{"formula": "MgTlO6I", "sg": "P312, No. 149", "xc": "HSE06 hybrid DFT", "calculated smallest direct gap [eV]": 2.285}
{"formula": "BeCdSSe", "sg": "P3m1, No. 156", "case": "(11-20) slab, 17.1 Å thin film", "xc": "PBEsol+D3(BJ)", "calculated smallest direct gap [eV]": 1.322}
{"formula": "Cd2HgSSe2", "sg": "I-4m2, No. 119", "case": "(100) slab, 6.4 Å thin film", "xc": "HSE06 hybrid DFT", "calculated smallest direct gap [eV]": 1.966}
{"formula": "orthorhombic perovskite CdSnO3", "xc": "DFT-LDA", "calculated smallest direct gap [eV]": 0.790, "lab value": "optical gap = 3.0 eV (at an unstated temperature)"}
{"formula": "LaTaN2O", "sg": "P21/m", "xc": "HSE06 hybrid DFT", "calculated smallest direct gap [eV]": 3.810, "lab value": "LaTaN2O (alloy, Imma): band gap = 2.0 eV (optical measurement)"}
{"formula": "BeP2", "sg": "P21/c, No. 14", "case": "(100) slab, 7.9 Å thin film", "xc": "HSE06 hybrid DFT", "calculated smallest direct gap [eV]": 1.949}
{"formula": "BaCaCdAs2", "sg": "Cmc21, No. 36", "xc": "r2SCAN meta-GGA", "calculated smallest direct gap [eV]": 1.138}
{"formula": "Cd3STe2", "sg": "P3m1, No. 156", "xc": "HSE06 hybrid DFT", "calculated smallest direct gap [eV]": 0.987}